Computed values

* ordered Sc0.25In0.5Al0.25N [R3m], biaxially strained by +2% in the (0001) plane: vdW-DF3-opt1 calculated Eg^dir 1.603 eV
* Cu2AlBS4 [I-4]: r²SCAN calculated Eg^dir 2.148 eV
* Mg2SnS3O [Cm]: AM05 calculated Eg^dir 0.438 eV
* BiO6SbSr2 [R-3], under 2 GPa: DD-RSH-CAM calculated Eg^dir 5.014 eV
* Cd7S5Se2 [R3m]: GGA-PBEsol calculated Eg^dir 0.549 eV
* ordered RuAl0.75In2.25 [P1], biaxially strained by +1.2% in the (001) plane: r2SCAN+D3(BJ)-ATM (remark: doubtful: the gap is so narrow that the bands may be crossed or inverted) calculated Eg^dir 0.716 eV
* ordered Hg0.5Zn0.5S0.25Se0.75 [R3m]: HISS+SOC calculated Eg^dir 0.854 eV
* ILaN2Th [P2_1/m]: mTASK calculated Eg^dir 3.929 eV
* ordered MgS0.5Se0.5 [I-42d]: r²SCAN calculated Eg^dir 3.643 eV
* Mg3Ga2O6 [R3m], -1.6% biaxial strain in the (0001) plane: HSE calculated Eg^dir 4.612 eV
* In3AlP4 [P-4m2]: GGA-PBEsol calculated Eg^dir 1.072 eV; vs observed: In3AlP4 (alloy, P63mc): band gap 2.05 eV (nanostructure, 300 K, cathodoluminescence)
* K3P [P6_3/mmc]: HSE calculated Eg^dir 0.888 eV
* ZnInAsTe [R3m]: HSE calculated Eg^dir 0.936 eV
* beta-GaS [P6_3/mmc], ε = +3% along [11-20], all other strain components zero: r2SCAN+D3(BJ) calculated Eg^dir 1.877 eV; vs observed: unstrained GaS (P63/mmc): smallest direct gap 2.8 eV (298 K, approximate one-photon absorption edge)
* montroydite (HgO) [Pnma], -1% biaxial strain in the (001) plane: GW (G0W0 from r2SCAN) calculated Eg^dir 3.080 eV
* Al2Se3 [Cc], biaxially strained by +1% in the (001) plane: HLE16 calculated Eg^dir 2.412 eV; vs observed: unstrained Al2Se3 (Cc): band gap 3.1 eV
* CaCl2Hg [R-3m], under +3.38% shear between [0001] and [11-20]: HSE calculated Eg^dir 3.910 eV
* NaAgTe [P63/mmc]: HSEsol calculated Eg^dir 1.062 eV
* Ga3NP2 [P63mc], on the lattice of Al3NP2: r2SCANh calculated Eg^dir 0.202 eV
* CdI2-type Se2Sn, under +4.5% shear between [11-20] and [1-100]: optB88-vdW (remark: doubtful: the gap is so narrow that the bands may be crossed or inverted) calculated Eg^dir 0.442 eV; vs observed: unstrained Se2Sn (CdI2 type, P-3m1): smallest direct gap 1.97 eV (single crystal, 77 K, allowed direct transitions, optical absorption edge)
* ordered In0.75Al0.25N [R-3m]: DFT-LDA calculated Eg^dir 0.874 eV
* ordered Mg0.2Cd0.2Zn0.6S [R3m]: HSE calculated Eg^dir 2.882 eV
* ordered Hg0.5Zn0.5S0.5Se0.5 [P3m1], biaxially strained by +1% in the (0001) plane: HSE calculated Eg^dir 0.822 eV
* Pb2S6Sn3Zn [C2/m]: rVV10 calculated Eg^dir 0.324 eV
* zircon-type O4SiZr, biaxially strained by +1% in the (110) plane: mBJ calculated Eg^dir 5.740 eV
* F6ScTl [R-3], uniaxial [0001] strain of +2.4%: HSE calculated Eg^dir 6.248 eV
* K2O6TeTi [Fm-3m], at the lattice parameters of K2HfTeO6: LDA+U calculated Eg^dir 1.076 eV
* ordered Ag2ZrSe1.5S1.5 [Cm]: vdW-DF2 calculated Eg^dir 1.070 eV
* GeZr [F-43m]: HISS+SOC calculated Eg^dir 0.665 eV
* CdSnSiO5 [C2/c]: M06-2X calculated Eg^dir 7.651 eV
* ITeY [P4/nmm]: HSE calculated Eg^dir 1.792 eV
* rock-salt MgS: r²SCAN calculated Eg^dir 4.667 eV